First-principles data

| crystal | symmetry | case | theory | formation enthalpy [eV/atom] | experiment |
|---|---|---|---|---|---|
| Li3ScO3 | Pm-3m | - | r2SCAN+rVV10 | -2.65 | - |
| Y3Ta5C7 | R3m | - | PBE | -0.49 | - |
| InAlTe3 | Cc | - | r2SCAN+rVV10 | -0.47 | - |
| AuAsTe | Pca21 | - | r2SCAN+D4 | -0.03 | - |
| BiTeBr | P3m1 | - | vdW-DF-cx | -0.47 | formation enthalpy = -127.2 kJ/mol (298 K, from decomposition vapour pressure data) |
| PdCl2 | P-3m1 | - | PBE | -0.55 | PdCl2 (phase not stated): formation enthalpy = -0.656 eV/atom (298 K) |
| Sc2Fe3Al | P63/mmc | - | r2SCAN | -0.26 | - |
| Co4Fe5Ge3O16 | C2 | - | r2SCAN | -1.53 | - |
| LiNi2RhO6 | Cm | - | r2SCAN | -1.14 | - |
| 2H-TaS2 | P63/mmc | - | r2SCAN+rVV10 | -1.21 | formation enthalpy = -354 kJ/mol (powder, Kubaschewski's thermochemical tables) |
| HfIrGe | P31m | spin-restricted | r2SCAN | -0.89 | - |
| LaRh3B2 | P6/mmm | - | PBEsol | -0.70 | - |
| Sb2S3 | Pnn2 | - | r2SCAN+rVV10 | -0.28 | Sb2S3 (Pnma): formation enthalpy = -36 kcal/mol (298 K) |
| ThUOs2 | R-3m | - | PBE | -0.19 | - |
| Hf2Co7 | C2/m | spin-restricted | r2SCAN | 0.03 | - |
| Mo2Mn4GaAl | R-3m | - | r2SCAN | -0.10 | - |
| YMgPt4B4 | C2 | - | r2SCAN | -0.62 | - |
| Fe3Si2O6(OH)3 | P31m | - | r2SCAN | -1.89 | - |
| CaMnCoB6 | Imm2 | - | r2SCAN | -0.40 | - |
| PdP2O6 | I4122 | - | PBE | -1.64 | - |
| SrMgCdP2 | P3m1 | - | r2SCANh | -0.98 | - |
| LuHfSbO6 | P-31c | - | r2SCANh | -2.88 | - |
| Be3B11C2 | Cm | - | r2SCAN | -0.10 | - |
| RbK2YV2O8 | P-3m1 | - | r2SCAN | -2.81 | - |
| CsCaCl3 | P63/mmc | - | r2SCAN+rVV10 | -2.68 | - |
| CsCoBr3 | P63/mmc | - | r2SCAN+U | -1.28 | - |
| Hf3Pt15Sn2 | P4/mmm | - | PBE | -0.80 | - |
| KI3 | P4/mmm | - | r2SCAN | -0.83 | KI3 (phase not stated): formation enthalpy = -76.6 kcal/mol (298 K) |
| Lu2YN2I3 | C2/m | - | r2SCAN+rVV10 | -1.70 | - |
| Li2Ni6B | P4/mmm | - | r2SCAN | -0.03 | - |
| LuHgSe2Cl | C2/m | - | PBE | -1.25 | - |
| CeScS2 | Fd-3m | - | PBE | -1.96 | - |